Computed values

## 3C-BaO3Ru
DFT-r2SCAN results
mean atomic volume: 12.9 Å³ per atom
experiment: BaO3Ru (R-3m): volume = 13.78 Å³/atom (diffraction)

## Cs7Mg6F19 [C2/m]
DFT-r2SCAN results
mean atomic volume: 17.1 Å³ per atom

## Cs5Se3 [I4/m]
r2SCAN+rVV10 results
mean atomic volume: 40.6 Å³ per atom

## Y3Ag2Ga4 [C2/m]
DFT-r2SCAN results
mean atomic volume: 20.8 Å³ per atom

## LiSScSe [R3m]
DFT-r2SCAN results
mean atomic volume: 19.2 Å³ per atom

## Pd4Rb2S17U6 [P4/mnc]
DFT-r2SCAN results
mean atomic volume: 23.9 Å³ per atom

## LiLaNp2O8 [Cmmm]
r2SCAN+U results
mean atomic volume: 14.7 Å³ per atom

## Ag5MgZn [P4/mmm]
DFT-r2SCAN results
mean atomic volume: 17.9 Å³ per atom

## ScCuZn2 [Fm-3m]
DFT-r2SCAN results
mean atomic volume: 14.9 Å³ per atom

## C2GeInNb4 [P-6m2]
DFT-r2SCAN results
mean atomic volume: 15.1 Å³ per atom

## MnRbS4Th [P-1]
r2SCAN+rVV10 results
mean atomic volume: 25.9 Å³ per atom

## Rb2CaZn3F12 [R-3m]
DFT-r2SCAN results
mean atomic volume: 15.4 Å³ per atom

## Zn11AlSn [C2/m]
DFT-r2SCAN results
mean atomic volume: 15.8 Å³ per atom

## MgRh2Sc2 [P4/mbm]
DFT-r2SCAN results
mean atomic volume: 18.1 Å³ per atom

## CmTa2O7 [C2/m]
DFT-r2SCAN results
mean atomic volume: 12.2 Å³ per atom

## Fr5PuO6 [C2/m]
r2SCAN+U results
mean atomic volume: 25.1 Å³ per atom

## Am6MnS14Si2 [P3]
DFT-r2SCAN results
mean atomic volume: 21.9 Å³ per atom

## Gd2Ge4Nb3 [Pnma]
DFT-r2SCAN results
mean atomic volume: 19.1 Å³ per atom

## Ca2LaO6Sb [R-3]
DFT-r2SCAN results
mean atomic volume: 14.5 Å³ per atom

## F6Hg3Se2V [C2/m]
r2SCAN+U+rVV10 results
mean atomic volume: 17.2 Å³ per atom

## Ag4Al2LaZn [R-3m]
DFT-r2SCAN results
mean atomic volume: 19.6 Å³ per atom

## Al3LaRu2 [Cmcm]
DFT-r2SCAN results
mean atomic volume: 18.6 Å³ per atom

## α-CoO6V2 [C2/m]
r2SCAN+U results
mean atomic volume: 11.2 Å³ per atom
experiment: CoO6V2 (C2): volume = 11.12 Å³/atom (diffraction)

## FeMgZn [Imma]
DFT-r2SCAN results
mean atomic volume: 15.4 Å³ per atom